DFT results

At the mBEEF level, Cd2Si2PSbAs2 (space group C2, no. 5) (+2% uniaxial strain parallel to [010]) shows a calculated smallest direct gap of 1.032 eV. At the HSE level, ScNbO4 (space group C2/m) (+2.4% biaxial strain in the (001) plane, other dimensions held) shows a calculated smallest direct gap of 5.303 eV, an energy relative to the unstrained cell of 19.15 meV/atom and a mean in-plane stress, positive in tension of 8.747 GPa. Measurements on ScNbO4 (P2/c) find an optical gap of 4.8 eV (from a fit with excitons, not a Tauc plot, at room temperature, by diffuse reflectance, on a powder). According to DD-r2SCANH, K2SeSO5 (space group P1, no. 1) has a calculated smallest direct gap of 7.956 eV. At the SCAN level, ordered AlAs0.6Sb0.4 (space group Imm2, no. 44) (+1% equibiaxial strain in (001)) shows a calculated smallest direct gap of 0.975 eV. At the r2SCAN+D3(BJ) level, MgZnS2 (space group I-42d) shows a calculated smallest direct gap of 3.395 eV. At the HISS+SOC level, CdHg2Zn2Se5 (space group R3m, no. 160) (+3.6% (0001) biaxial strain, out-of-plane dimension fixed) shows a calculated smallest direct gap of 0.908 eV, an energy relative to the unstrained cell of 26.19 meV/atom and a mean in-plane stress, positive in tension of 4.147 GPa. At the N12 level, Cs3Rb2LiSb2 (space group R-3m, no. 166) shows a calculated smallest direct gap of 0.796 eV. According to evGW@r2SCAN, NaAgCdGeSe4 (space group I-4, no. 82) (+0.5% uniaxial strain parallel to [100]) has a calculated smallest direct gap of 2.206 eV.